First-principles data

K2PtS2 (space group Immm, #71)
functional: r²SCAN+SOC
mean atomic volume: 24.2 Å³/atom
experimental value: volume 23.82 Å³/atom (diffraction)

R-diniobium pentoxide, uniaxial strain ε = -2% along [010]
functional: GW (G0W0@r²SCAN)
calculated direct band gap: 4.458 eV
experimental value: unstrained Nb2O5 (orthorhombic, Pbam): band gap 3.5 eV

HfTiZrNi4Sb4 (space group I-4, #82)
functional: r2SCAN meta-GGA
remark: doubtful: two programs disagree under PBEsol
effective mass of electrons: 0.90 m₀

ScMgAu2 (space group P4/mmm, #123)
functional: r2SCAN meta-GGA
calculated band gap Eg: 0.00 eV

Sr2AuBiO6 (space group C2/m, #12), -0.8% (010) biaxial strain
functional: r2SCAN meta-GGA
static dielectric constant κ: 15.5

Rh3Ru (space group Pm-3m, #221)
functional: TPSS
formation energy from the elements: 0.04 eV/atom

TiHf2Ge6 (space group C222, #21)
functional: optPBE-vdW
formation energy from the elements: -0.37 eV/atom

In3BAs3Sb (space group Pmm2, #25)
functional: HSE06 hybrid DFT
remark: without LO-TO splitting
ω_max(Γ): 560 cm⁻¹

Y2Ir2Ga (space group Immm, #71)
functional: r2SCAN meta-GGA
mean atomic volume: 20.1 Å³/atom

AgCd2GaTe4 (space group I-42m, #121), -0.5% (001) biaxial strain
functional: HSE06 hybrid DFT
lattice strain Δd/d0 of the (001) planes: 0.635 %

CsTl2I3 (space group P-3m1, #164)
functional: DFT-LDA
mean atomic volume: 41.9 Å³/atom

Ra3SrTe4 (space group Cmmm, #65)
functional: DD-RSH-CAM
calculated band gap Eg: 2.99 eV